DFT results

Q: What does PBEsol give for NiGe in P213 (+2% uniaxial strain along [111])?
A: The atomic volume is 12.7 A^3/atom.
In the lab, unstrained NiGe (Pnma) shows a volume of 13.40 Å³/atom (diffraction).

Task: estimate the HSEsol result for cubic MoRu2Zn in Fm-3m, no. 225.
Answer: atomic volume 13.6 A^3/atom